How well do first-principles methods describe C5H6AuCl2N11 (P-1)?

Volume
- calculated, r²SCAN+rVV10: 12.41 Å³/atom
- experiment: 12.93 Å³/atom (150 K, diffraction)